Computed values

formula; symmetry; system; method; result; experiment
LaAlBr; P-3m1; -; GGA-PBEsol; "twice the first moment of the Eliashberg function α²F(ω) 111 meV²; Allen–Dynes logarithmic average frequency 15.8 meV"; -
SrIrB; Cmce; -; r²SCAN; formation energy per atom -0.59 eV atom⁻¹; -
ordered Ta0.5Nb0.5O2Br; Cm; -; a calculation of effective masses (r2SCAN on HSE06+D3's structure, without spin-orbit coupling); "average effective mass of holes 2.08 m_e; electron density-of-states effective mass 1.22 m_e; lightest principal electron mass 0.37 m_e; heaviest principal electron mass 42.82 m_e; energy of the next band above the CBM at the same k-point, relative to the CBM 0.41 eV; valence-band DOS effective mass 4.85 m_e"; -
Y2Pt3Ga; R-3m; -; GGA-PBEsol; electron-phonon resistivity at 300 K 18.5 μΩ-cm; -
CsHfF5; P4/m; -; r²SCAN; electronic contribution to the dielectric constant 2.07; -
ZnSb2; C2221; -; r2SCAN+rVV10; formation energy per atom 0.00 eV atom⁻¹; -
scandium aluminate (ScAlO3); R3c; -; GGA-PBEsol; mean atomic volume 9.7 Å³ per atom; ScAlO3 (Pnma): volume 9.30 Å³/atom (diffraction)
SbOI; Pnma; -; r2SCAN+rVV10; calculated band gap E_g 2.21 eV; -
LiNiAlSi; F-43m; -; GGA-PBEsol; "ρ_ph(300 K) along the most conductive axis 14.82 μΩ-cm; electrical resistivity anisotropy ratio (max/min) 1.00; ρ_ph(77 K) from Ziman's resistivity formula 2.00 μΩ-cm; temperature coefficient of the phonon-limited resistivity at 300 K 0.38 % per K; Drude scattering time τ at 300 K 18.2 fs; DFT-PBEsol intraband plasma frequency 4.26 eV"; -
NbGeAs; P4/nmm; -; r2SCAN+rVV10, from the Fermi surface; mean plasma frequency 2.57 eV; -
Cs2Se2O5; C2/c; -; r²SCAN; mean atomic volume 23.1 Å³ per atom; -
Li2GeTeO6; R3; -; r²SCAN; formation energy per atom -1.74 eV atom⁻¹; -
Ca2BeAs2; Ibam; -; r²SCAN; "crystallographic density D_x 3.64 g/cm3; energy above the convex hull of competing phases -54 meV/atom; energy of cohesion 3.87 eV atom⁻¹"; -
niobium pentoxide (Nb2O5); Cmm2; no spin; r2SCAN+rVV10; formation energy per atom -2.89 eV atom⁻¹; Nb2O5 (phase not stated): formation enthalpy -463.2 kcal/mol (298 K)
defect chalcopyrite cadmium thioaluminate; -; -; a calculation of effective masses (r2SCAN on HSE06's structure, without spin-orbit coupling); "average effective mass of holes 2.89 m_e; electron density-of-states effective mass 0.29 m_e; lightest principal electron mass 0.27 m_e; heaviest principal electron mass 0.38 m_e; energy of the next band above the CBM at the same k-point, relative to the CBM 0.60 eV; valence-band DOS effective mass 8.47 m_e"; -
germanium telluride (GeTe); Pnma; -; r2SCAN+rVV10; calculated Kane energy at the minimum direct band gap 0.03 eV; -